Computed values

[EAM (force field)] tetragonal FePtPd3Ni3 (P-4m2) (remark: without LO-TO splitting): maximum zone-center phonon frequency (no LO-TO splitting) = 247 cm^-1
[rigid-ion Morse (force field)] trigonal TiSiO4 (titanium orthosilicate) (P321) (remark: without LO-TO splitting): maximum zone-center phonon frequency (no LO-TO splitting) = 1064 cm^-1
[PET-OMat-S (machine-learned potential)] rhombohedral Pt3IrAl4 (R3) (remark: without LO-TO splitting): maximum zone-center phonon frequency (no LO-TO splitting) = 353 cm^-1
[SevenNet-0 (machine-learned potential)] monoclinic ZrGeSi2O8 (C2/m) (remark: without LO-TO splitting): maximum zone-center phonon frequency (no LO-TO splitting) = 854 cm^-1
[DFT (LDA)] wurtzite InSb (P63mc), +0.75% uniaxial strain along [1-100] (remark: without LO-TO splitting): maximum zone-center phonon frequency (no LO-TO splitting) = 186 cm^-1 [experiment: unstrained InSb (F-43m): highest zone-centre phonon 179.5 cm⁻¹ (300 K, THz-TDS and far-FTIR reflectivity)]
[PBE+D3(BJ)] monoclinic MoCrO5S (Pm), (001) biaxial strain, ε∥ = -1.5%, ε⊥ = 0 (remark: without LO-TO splitting): maximum zone-center phonon frequency (no LO-TO splitting) = 1007 cm^-1
[DFT (LDA)] tetragonal SrPd2As2 (I4/mmm), under 2 GPa (remark: without LO-TO splitting): maximum zone-center phonon frequency (no LO-TO splitting) = 236 cm^-1
[MACE-MPA-0 (machine-learned potential)] cubic PtSb2 (platinum diantimonide) (Pa-3), lattice fixed to that of AuSb2 (remark: without LO-TO splitting): maximum zone-center phonon frequency (no LO-TO splitting) = 143 cm^-1 [experiment: unstrained PtSb2 (Pa-3): highest zone-centre phonon 202 cm⁻¹ (single crystal, 295 K, far-infrared reflectivity)]